Calculated properties

Q: What does DFT (r2SCAN) give for NaPd₂In in I4/mmm?
A: The α_sol (flat surface) is 31 %, the −Re(ε)/Im(ε) at a wavelength of 633 nm is 0.80, the reflectivity R(λ = 633 nm) is 65 %, the T_vis (daylight, 10 nm thick film) is 39 %, the ΔR between polarizations at 633 nm is 13 points and the plasma frequency anisotropy ωp,mid/ωp,max along the principal axes is 0.70.

Q: What does DFT (r2SCAN) give for YTh₂Pd₂ in R3̄?
A: The calculated band gap Eg is 0.00 eV.

Q: What does DFT (r2SCAN) give for HoNiSi₃ in Cmmm?
A: The minimum over directions of the r2SCAN phonon-limited resistivity ρ at 300 K is 18.21 uOhm cm, the r2SCAN electrical resistivity anisotropy ratio (max/min) is 4.34, the r2SCAN electron-phonon resistivity at 77 K in the Ziman approximation is 3.70 uOhm cm, the temperature coefficient of the phonon-limited resistivity at 300 K is 0.374 % per K, the Drude relaxation time at 300 K (r2SCAN) is 9.9 fs and the ħω_p (r²SCAN) is 4.29 eV.

Q: What does phonons alone in r2SCAN, at 300 K give for BaRu₂P₂ in I4/mmm?
A: The electron mean free path λ at 300 K (r2SCAN) is 11.8 nm.

Q: What does DFT (r2SCAN) give for AgScS₂ in C222₁?
A: The high-frequency dielectric constant ε∞ is 8.05.

Task: estimate the DFT (r2SCAN) result for Pt₂ZrAl in P6₃/mmc.
Answer: hyperbolic bandwidth 0.12 eV, C* value in CIELAB colour space 11, CIELAB lightness 69, a* value 0.00, CIE b* -11 and lowest plasma energy ħω_p over all polarisations 3.14 eV

Q: What does r2SCAN+rVV10 give for BaNbN₂ in P4/nmm?
A: The hyperbolic bandwidth is 0.00 eV, the C* value in CIELAB colour space is 40, the CIELAB lightness is 63, the a* value is 13, the CIE b* is 38 and the lowest plasma energy ħω_p over all polarisations is 3.25 eV.

Q: What does r2SCAN+rVV10 give for TiO(C₄O₄) in P4?
A: The E_form is -1.29 eV atom⁻¹.

Task: estimate the r2SCAN+rVV10 result for NiGa2Se4 in I4/m.
Answer: static dielectric constant ε0 11.5

Task: estimate the phonons at Γ and the response to a field (r2SCAN+rVV10) result for MgGa₂Te₄ in P4̄2m (temperature: 300, carriers: electrons, doping: 19).
Answer: low-frequency dielectric constant used as input to AMSET 10.6 and effective energy of the polar optical phonons 25 meV

Q: What does DFT-PBEsol give for Y4IrI5 in C2/m?
A: The theoretical density is 5.99 g cm⁻³ and the total DOS at the Fermi energy is 0.46 per eV per atom.

Task: estimate the DFT (r2SCAN) result for Na₃Cu₃O₂S in R3̄m.
Answer: magnetic moment per atom 0.00 μB per atom

Q: What does r2SCAN+rVV10 give for Cs₆HgTe₄ in P6₃mc?
A: The G is 5.2 GPa and the elastic modulus (E) is 13.7 GPa.

Task: estimate the DFT (r2SCAN) result for Zn2NCl in Pna21.
Answer: calculated band gap Eg 2.62 eV
In the lab, it shows a band gap of 3.21 eV.

Task: estimate the hybrid DFT (HSE06) result for LiCoF₄ in Cmmm.
Answer: theoretical density 3.66 g cm⁻³

Task: estimate the r2SCAN+rVV10 result for Ba(SeH)₂ in P1̄.
Answer: theoretical density 3.87 g cm⁻³, ΔE vs. competing phases 20 meV per atom and atomisation energy per atom 3.43 eV atom⁻¹

Q: What does r2SCAN, from the optical spectrum give for CaW₂B₆ in Immm?
A: The ωp,intra is 4.62 eV.

Q: What does DFT (r2SCAN) give for YAlSiTe in P3m1?
A: The calculated band gap Eg is 0.16 eV.

Q: What does Boltzmann equation in PET-MAD, on a structure that the potential relaxed and DFT didn't give for RbKSe₃ in Cmc2₁ (temperature: 300)?
A: The coherence fraction κC/κL at 300 K (MLIP, BTE) is 20 %, the relative contribution of four-phonon processes to the scattering of heat-carrying modes at 300 K, from the Boltzmann transport equation with a machine-learned potential is 12 % and the Λ50 at 300 K (phonon BTE, MLIP) is 8.5 nm.

Task: estimate the DFT (r2SCAN) result for Na2MgSiS4 in Pc.
Answer: maximum thickness-extensional electromechanical coupling k_t² 11.7 %, highest longitudinal piezoelectric charge constant 35.2 pC/N, maximum longitudinal piezoelectric stress coefficient 0.61 C/m², largest transverse piezoelectric stress coefficient e31,f of a film clamped in plane 0.82 C/m², highest longitudinal piezoelectric g constant 386.7 mV m/N and (e31,f²/ε)_max 10.1 GPa

Q: What does DFT (r2SCAN) give for Mo₃Zn in Pm3̄n?
A: The V/N is 15.0 A^3/atom.

Task: estimate the r2SCAN+rVV10 result for NdInS₂ in R3̄m (spin-paired calculation).
Answer: V/N 27.2 A^3/atom

Task: estimate the r2SCAN, from the Fermi surface result for TaS2 in R-3m.
Answer: directionally averaged Drude plasma energy 4.75 eV
In the lab, TaS2 (P63/mmc) shows a plasma energy of 2.98 eV (roughly, in the basal plane, from the integrated optical conductivity, on a single crystal).

Q: What does HSE06+D3 give for ZrSe2 in P-3m1?
A: The calculated band gap Eg is 0.54 eV.
Experimentally, it has a band gap of 1.2 eV (1T).